DFT results

tetragonal TaPO<sub>5</sub> (P4/nmm) | DFT (PBEsol) | V/N 11.9 Å3/atom; vs experiment: TaPO5 (P21/c): volume = 14.08 Å³/atom (diffraction)
orthorhombic WTiO<sub>4</sub> (Pmc2<sub>1</sub>) | DFT (PBEsol) | V/N 16.4 Å3/atom
monoclinic Ba<sub>5</sub>Mg (C2/m) | r²SCAN+D3(BJ) | V/N 56.1 Å3/atom
trigonal Ba<sub>3</sub>As<sub>2</sub>S<sub>8</sub> (P-3m1) | PET-OMat-S (machine-learned potential) | V/N 27.9 Å3/atom
tetragonal Hf<sub>5</sub>MoFe<sub>4</sub> (P4/mmm) | DFT (PBEsol) | V/N 15.5 Å3/atom
double perovskite Cs<sub>2</sub>NaYCl<sub>6</sub> | SevenNet-0 (machine-learned potential) | V/N 32.5 Å3/atom; vs experiment: volume = 30.97 Å³/atom (diffraction)
cubic Mn<sub>3</sub>Fe<sub>8</sub>Si<sub>5</sub> (Pm-3m) | hybrid DFT (HSE06) | V/N 10.5 Å3/atom
rhombohedral HNiOCl (R3m) | SevenNet-l3i5 (machine-learned potential) | V/N 13.2 Å3/atom
tetragonal Ag<sub>4</sub>TeO<sub>5</sub> (I4/m) | DFT (PBEsol) | V/N 13.4 Å3/atom
orthorhombic Sr<sub>2</sub>Cu<sub>3</sub>S<sub>4</sub>O (Imm2) | DFT (PBEsol) | V/N 18.0 Å3/atom
rhombohedral NbCoNi<sub>3</sub>Ag (R3m) | DFT (r2SCAN) | V/N 12.4 Å3/atom
rhombohedral Sr<sub>2</sub>AuP (R3m) | PBEsol+D3(BJ) | V/N 29.1 Å3/atom